crystal & symmetry & system & method & remark & result & experiment \\
\hline
HfNbO4 & P21/c & (001) surface, 8.0 Å film & BLYP & doubtful: it includes the strain energy of another functional's geometry & surface energy 1.19 J/m² & - \\
LaBi2 & Cmce & (110) surface, 6.9 Å film & r2SCAN & doubtful & density of states within about 0.2 eV of the Fermi level 0.381 states/eV per atom & - \\
Ta$_2$NbSb & Ama2, No. 40 & - & r2SCAN & - & mean distance from Ta to its 14 nearest neighbours 3.065 Å & - \\
AlNbO4 & Cmc21 & - & WC & doubtful: it includes the strain energy of another functional's geometry & formation energy -2.69 eV per atom & - \\
Ti2TaNiPd2Ge3 & Amm2 & - & PBEsol & - & density 9.582 g/cm³; mean distance to the nearest neighbour 2.481 Å; lattice constant a 3.724 Å; lattice constant b 11.23 Å; lattice constant c 6.345 Å; mean distance from Pd to its 4 nearest neighbours 2.491 Å & - \\
In$_3$Al$_3$P$_3$Sb$_2$As(10-10) surface & P31m, No. 157 & 6.3 Å film & PBE & - & ionization potential 5.12 eV & - \\
PbCdTe$_2$ & P1, No. 1 & - & PBEsol & - & lattice constant a 4.408 Å; lattice constant b 7.604 Å; lattice constant c 11.61 Å & - \\
ScSn3 & P63/mmc & - & LDA & - & density of states within about 0.2 eV of the Fermi level 0.599 states/eV per atom & - \\
InGaAl4N6 & Cm & - & PBEsol & - & volume 11.4 Å³ per atom & - \\
FeB-type LaSi & Pnma, No. 62 & - & PBEsol & - & density of states within about 0.4 eV of the Fermi level 0.808 states/eV per atom & - \\
Sn4GeCSi10 & Pm & - & SCAN & doubtful: it includes the strain energy of another functional's geometry & formation energy 0.24 eV per atom & - \\
MnBi & P63/mmc & - & PBEsol & - & net magnetic moment 1.70 μB per atom & saturation moment per atom 1.9 μB (low-temperature phase (LTP), low temperature, approximate, magnetometer) \\
HfTaC$_2$ & P4/mmm, No. 123 & - & MACE-MPA-0 (machine-learned potential) & - & shear modulus (Hill average) 230.5 GPa; Young's modulus (Hill average) 560.5 GPa; elastic constant C11 633.8 GPa; elastic constant C12 214.1 GPa; elastic constant C13 145.6 GPa; elastic constant C33 679.3 GPa & HfTaC2 (alloy, Fm-3m): Young's modulus 523.8 GPa \\
Cd$_3$Hg$_3$S$_3$TeSe$_2$(10-10) surface & P31m, No. 157 & 12.8 Å film & PBEsol & - & surface energy 0.23 J/m² & - \\
Ga$_3$AlP$_3$As(010) surface & Cm, No. 8 & 5.9 Å film & LDA & - & ionization potential 5.61 eV & - \\
In$_2$GaAl$_2$As$_5$ & R3m, No. 160 & - & PET-MAD-S 1.6 (machine-learned potential) & - & bulk modulus 62 GPa & - \\
Hf3TaC4 & P4/mmm & - & PBEsol & - & density of states within about 0.4 eV of the Fermi level 0.209 states/eV per atom & - \\
Sc2InN3 & P21/m & - & PBEsol & doubtful & static dielectric constant 44.2 & - \\
InAlBAs3 & P3m1 & (11-20) surface, 5.9 Å thick layer & MACE-MPA-0 (machine-learned potential) & - & surface energy 0.19 J/m² & - \\
Ca$_2$VN$_3$(001) surface & C2/c, No. 15 & 17.2 Å film & PBE0 & - & calculated smallest direct gap 3.430 eV & - \\
Mn2ZnTe3 & P-3m1 & neutral Mn-on-Te antisite (next to 3 Mn and 3 Zn), 24-atom cell, from the pure elements & PBEsol & - & formation energy 1.90 eV & - \\
NaLiNb$_2$O$_6$ & R3, No. 146 & - & PBE & - & volume 11.7 Å³ per atom & - \\
r-BN & R3m, No. 160 & two-dimensional (2D) nanosheet, 2 layers & LDA & - & mean electron effective mass 0.50 electron masses & - \\
CoFe & - & film, in (100) orientation,, about 8 Å thick, with Ru for the outermost Fe & PBE & - & calculated band gap 0.00 eV & - \\